Computed values

Formula	Symmetry	Case	measured	Functional	Remark	ω_max(Γ) [cm-1]
MoWS₄	P6̄m2	+2.4% [112̄0] uniaxial strain	-	PBE+D3(BJ)	without LO-TO splitting	463
C15 Co₂Ti	-	-	-	PBEsol	without LO-TO splitting	393
wurtzite InSb	P63mc	+3.6% uniaxial strain along [11-20], other dimensions held	unstrained InSb (zincblende, F-43m): highest zone-centre phonon = 179.6 cm⁻¹ (300 K, polarized micro-Raman)	PBE	without LO-TO splitting	158
SnPbSTe	R3m	at 1 GPa	-	PET-OMAD-S (machine-learned potential)	without LO-TO splitting	168
CdPbTe₂	I4/mcm	-	-	PBE	without LO-TO splitting	150
LaSi₂	P6/mmm	keeping the LaGa₂ lattice	-	PBEsol	doubtful; without LO-TO splitting	306
Al₂Ru	I4/mmm	-	-	r²SCAN	without LO-TO splitting	456
wurtzite GaP	P63mc	+3% biaxial strain in the (0001) plane	unstrained GaP (F-43m): highest zone-centre phonon = 364.8 cm⁻¹ (far-infrared ellipsometry)	PBE	without LO-TO splitting	345
Cd₂BeTe₃	P3m1	-	-	PET-OMat-S (machine-learned potential)	without LO-TO splitting	452
MoSeTe	-	two-dimensional (2D) nanosheet	-	r²SCAN	without LO-TO splitting	324
wurtzite AlP	-	-	-	PBEsol	without LO-TO splitting	433
Al4P3As	I-42m	-	-	MACE-MPA-0 (machine-learned potential)	without LO-TO splitting	409
TlGaSSe	P-6m2	-	-	PET-OMat-S+D3(BJ) (machine-learned potential)	without LO-TO splitting	307
SnSrLi₂S₄	I4̄2m	at 1 GPa	-	r²SCAN	without LO-TO splitting	375
In₇P₃Sb₄	Imm2	-	-	MACE-MPA-0 (machine-learned potential)	without LO-TO splitting	289
Co₂OS	P6̄m2	at 2.5 GPa	-	BLYP	without LO-TO splitting	382
hcp Ge	-	-	Ge (P63/mmc): highest zone-centre phonon = 299.4 cm⁻¹ (nanostructure, doped, polarised micro-Raman at room temperature)	PBE	without LO-TO splitting	111
NbTaK₂O₆	P4/mmm	-1% (001) biaxial strain	-	PBEsol	without LO-TO splitting	809
Ti₂LaNaO₆	Fm3̄m	-	-	MACE-MPA-0 (machine-learned potential)	without LO-TO splitting	855
Zn7S4Se3	R3m	-	-	Stillinger-Weber (force field)	without LO-TO splitting	463
Rb2K2PCl	R-3m	-	-	PET-OMat-S (machine-learned potential)	without LO-TO splitting	213
Tl₃SbO₃	R3m	-	-	PBE	without LO-TO splitting	579
omeiite (OsAs₂)	Pnnm	-	-	PBEsol	without LO-TO splitting	322
TiCdO₂Cl₂	Pmm2	-	-	MACE-MPA-0+D3(BJ) (machine-learned potential)	without LO-TO splitting	497